Q: What does r2SCAN give for InPaO4 in Pbcn?
A: The volume per atom is 14.1 Å³ per atom.

Q: What does HSE06+D3 give for ruthenium trioxide in P2_1?
A: The volume per atom is 14.0 Å³ per atom.

Task: estimate the r2SCAN result for Tl5PbSi3 in P2_1/m.
Answer: volume per atom 27.0 Å³ per atom

Task: estimate the r²SCAN+rVV10 result for NbSeF2 in P-1.
Answer: volume per atom 19.2 Å³ per atom

Q: What does r2SCAN give for ScZr4Ti3Fe16 in R3m?
A: The volume per atom is 14.3 Å³ per atom.

Q: What does r2SCAN give for ScMoN2 in Fd-3m (no spin)?
A: The volume per atom is 10.4 Å³ per atom.

Task: estimate the r2SCAN result for La3Al7 in Cmcm.
Answer: volume per atom 24.4 Å³ per atom

Q: What does r²SCANh give for cupric oxide in C2/c?
A: The volume per atom is 9.9 Å³ per atom.
As measured, CuO (Cc) has a volume of 10.16 Å³/atom (diffraction).

Q: What does r²SCAN+rVV10 give for InMoO4(O2) in Imm2?
A: The volume per atom is 14.0 Å³ per atom.

Task: estimate the r2SCAN result for La3Sc2AlO9 in P-1.
Answer: volume per atom 12.5 Å³ per atom

Task: estimate the r2SCAN result for Al2SiO5 in C2/m.
Answer: volume per atom 9.3 Å³ per atom
When Al2SiO5 (P-1) is measured, the volume is 9.17 Å³/atom (298 K, diffraction).

Q: What does r2SCAN give for GaAlBN3 in R3m?
A: The volume per atom is 9.3 Å³ per atom.